Crystal  Space group  Case  Theory  Remark  Result  experiment
PtTe  R-3m, no. 166  freestanding sheet, layer count 1  rev-vdW-DF2  -  density of states within about 0.2 eV of the Fermi level 0.602 states/eV per atom  -
Al2LuYO6  R3, no. 146  -  MACE-MPA-0 (machine-learned potential)  -  volume 11.4 Å³ per atom  -
chalcopyrite SnZnSb2(110) surface  -  4.4 Å thick film  optB88-vdW  doubtful: it includes the strain energy of another functional's geometry  surface energy 0.53 J/m²  -
B2O3  R-3c, no. 167  freestanding sheet, number of layers: 3  rev-vdW-DF2  -  ionization potential 7.33 eV  -
FeCo(010) surface  Cmmm, no. 65  11.9 Å thick film  DFT (PBEsol)  -  mean distance to the nearest neighbour 2.392 Å; distance between the film's outermost nuclei 10.05 Å; shortest distance between two atoms 2.349 Å  -
nisbite (NiSb2)  -  (010) face, 12.7 Å thick film  DFT-LDA  -  computed band gap 0.00 eV  -
ZnMgBr4  P2/m, no. 10  -  PBE+D3(BJ)  -  mean spacing of the layers 6.243 Å  -
InAl3P2Sb2(010) surface  Cm, no. 8  10.6 Å thick film  DFT (PBE)  -  ionization potential 5.14 eV  -
L10 ZnNi(110) surface  P4/mmm, no. 123  5.8 Å thick film  DFT (PBEsol)  -  density of states within about 0.2 eV of the Fermi level 0.457 states/eV per atom  -
HfGe2SiO8  P2, no. 3  neutral Ge-site vacancy (site 1 of 2), 24-atom supercell  DFT (PBE)  -  net spin moment of the cell 4 μB; largest spin moment on one atom 0.492 μB  -
Al3GaZn2O8  R-3m, no. 166  neutral O self-interstitial, 28-atom supercell  DFT-LDA  -  computed widest gap near the Fermi level 3.079 eV; computed gap between filled and empty levels 3.079 eV  -
Al2Y  Fd-3m, no. 227  substitutional Pb on the Al site, substitution level 1/16  DFT (PBE)  -  lattice constant a 7.934 Å; mean distance from the doped site to its 6 nearest neighbours 2.937 Å; change in volume per atom 2.275 %  -
Ta2O5  Cmmm  (010) surface, 6.5 Å film  HSE06@PBE  -  electron affinity 3.04 eV  Ta2O5 (phase not stated): electron affinity = 3.2 eV
HfSiO4  C2  -  MACE-MPA-0 (machine-learned potential)  -  volume 19.4 Å³ per atom  HfSiO4 (I41/amd): volume = 10.73 Å³/atom (diffraction)
CsAsF6(11-20) surface  R-3, no. 148  7.4 Å thick film  r2SCAN meta-GGA  -  electron affinity 3.05 eV  -
NiCo3Si4(100) surface  P21, no. 4  8.9 Å thick film  r2SCAN meta-GGA  doubtful: it includes the strain energy of another functional's geometry  surface energy 2.45 J/m²  -
In4AsN3  Pm-3m, no. 221  -  DFT (PBEsol)  -  formation energy 0.50 eV per atom  -
VRuO4  P21/c, no. 14  -  DFT (PBEsol)  -  lattice constant a 4.786 Å; lattice constant b 4.768 Å; lattice constant c 4.778 Å; density 6.580 g/cm³; mean distance to the nearest neighbour 1.929 Å; β of the conventional cell 90.47 °  -
MnFePtNi9  P4mm  -  DFT (PBE)  -  density of states within about 0.4 eV of the Fermi level 1.137 states/eV per atom; spin polarisation near the Fermi level -41.42 %; largest spin moment on one atom 3.379 μB; energy of mixing from Fe2PtNi9 and Mn2PtNi9 in the P4/mmm structure -0.796 meV/atom  -
Ga2Sr  P6/mmm, no. 191  substitutional Ca on the Sr site, substitution level 1/8  r2SCAN meta-GGA  -  substitution energy 0.14 eV  -
fluorite-type CuAl2  -  substitutional Co on the Cu site, dopant: Co, 25%  DFT (PBE)  -  lattice constant a 5.761 Å; mean distance from the doped site to its 8 nearest neighbours 2.429 Å; change in volume per atom -1.311 %  -
SnTi2N3Br(110) surface  P4/mmm, no. 123  4.3 Å thick film  DFT (PBE)  -  electron affinity 4.57 eV  -
GaS  P-6m2, no. 187  -  PBE+D3(BJ)  -  computed band gap 1.53 eV  GaS (β): band gap = 2.5 eV (indirect)
ZnCd3Se2Te2(010) surface  Cm, no. 8  6.6 Å thick film  rSCAN  -  ionization potential 5.75 eV  -
Na4KCl5  C2/m, no. 12  -  DFT (PBE)  doubtful: it relaxed to a cell whose proportions differ from the given one's by over 8%  computed widest gap near the Fermi level 4.931 eV; computed gap between filled and empty levels 4.931 eV  -
PdPtGe2  Pmn21, no. 31  -  PET-MAD-S 1.6 (machine-learned potential)  -  formation energy -0.46 eV per atom  -
rock-salt CdTe  Fm-3m  (110) surface, 10.7 Å film  DFT (PBE)  -  work function 4.72 eV  CdTe (F-43m): work function = 5.5 eV (approximate, p-type)
PdRuSi4(11-20) surface  R-3m, no. 166  8.1 Å thick film  DFT (PBE)  -  surface energy 1.14 J/m²  -
trirutile TiLi2F6(001) surface  -  18.1 Å thick film  HSE06 hybrid DFT  -  computed smallest direct gap 6.713 eV  -
AlGaInP3(010) surface  Imm2, no. 44  5.9 Å thick film  r2SCAN+rVV10  doubtful: it includes the strain energy of another functional's geometry  surface energy 1.06 J/m²  -
SnCdF6  R-3, no. 148  substitutional Sb on the Sn site, substitution level 1/4  DFT (PBE)  doubtful  substitution energy 1.72 eV  -
ReTiSi  P31m, no. 157  substitutional vanadium on the Re site, substitution level 1/9  DFT (PBEsol)  -  substitution energy 0.53 eV  -